First-principles data

[MACE-MPA-0 (machine-learned potential)] Li2ErIn (space group Fm-3m): average volume per atom = 19.7 A^3/atom
[LDA] HgTe (space group P3221), -0.5% biaxial strain in the (0001) plane (remark: doubtful: it relaxed to a cell whose proportions differ from the given one's by over 8%): average volume per atom = 26.5 A^3/atom [measured: unstrained HgTe (F-43m): volume 33.85 Å³/atom (diffraction)]
[LDA] Ni₄GeSi₃ (space group R3), -1% (0001) biaxial strain: average volume per atom = 11.1 A^3/atom
[MACE-MPA-0 (machine-learned potential)] InGaY2N4 (space group Pm): average volume per atom = 16.2 A^3/atom
[PBE+D3(BJ)] LiHgP (space group F-43m): average volume per atom = 18.6 A^3/atom
[PBEsol] SnSiO₄ (space group P2₁): average volume per atom = 14.7 A^3/atom
[MACE-MPA-0+D3(BJ) (machine-learned potential)] lead hafnium zirconium oxide Pb₂HfZrO₆ (space group P4/mmm), pressurized to 3 GPa: average volume per atom = 14.2 A^3/atom
[PBEsol] scandium aluminum gallium nitride Sc₄AlGaN₆ (space group P4/nmm): average volume per atom = 10.5 A^3/atom
[PET-OMat-S (machine-learned potential)] Cr3Si (space group Pm-3n), -1% biaxial strain in the (110) plane: average volume per atom = 11.3 A^3/atom [measured: unstrained Cr3Si (Pm-3n): volume 11.81 Å³/atom (diffraction)]
[PBE] NiO (space group P42/mnm): average volume per atom = 11.9 A^3/atom [measured: NiO (Fm-3m): volume 9.12 Å³/atom (diffraction)]
[PET-OMat-S (machine-learned potential)] matlockite-type BaFCl: average volume per atom = 24.3 A^3/atom [measured: volume 23.56 Å³/atom (diffraction)]
[LDA] CoCu intermetallic (space group P6₃/mmc): average volume per atom = 10.5 A^3/atom
[BLYP] stishovite (SiO₂): average volume per atom = 8.2 A^3/atom [measured: volume 7.75 Å³/atom (diffraction)]
[EAM (force field)] FeCoPd intermetallic (space group Pmm2): average volume per atom = 12.7 A^3/atom
[PBEsol] AlB₃N₄ (space group P4̄3m): average volume per atom = 7.0 A^3/atom
[PBEsol] Cu2TlSe2 (space group I4/mmm), +2.4% biaxial strain in the (100) plane: average volume per atom = 20.8 A^3/atom
[PET-OMat-S (machine-learned potential)] zinc-blende SnC: average volume per atom = 16.4 A^3/atom
[PBE] Si₄GeSn₃ (space group Cm): average volume per atom = 26.2 A^3/atom
[r2SCAN] L10 TiGa (space group P4/mmm), -2.4% uniaxial deformation along [001]: average volume per atom = 15.4 A^3/atom
[PBEsol] fluorite PbF₂: average volume per atom = 16.7 A^3/atom [measured: volume 17.46 Å³/atom (diffraction)]
[LDA] K₄ZnCSe (space group R3m), -3% (0001) biaxial strain: average volume per atom = 27.1 A^3/atom
[PBE+D3(BJ)] In₃Ga₃S₂Se₄ (space group Cm), -0.75% (001) biaxial strain: average volume per atom = 25.4 A^3/atom
[non-SCC DFTB (tight binding)] 15R-SiC (space group R3m): average volume per atom = 10.5 A^3/atom [measured: SiC (P3m1): volume 10.34 Å³/atom (diffraction)]
[PBEsol] Pd₄GeSi (space group C2/m), -3.6% (001) biaxial strain: average volume per atom = 15.3 A^3/atom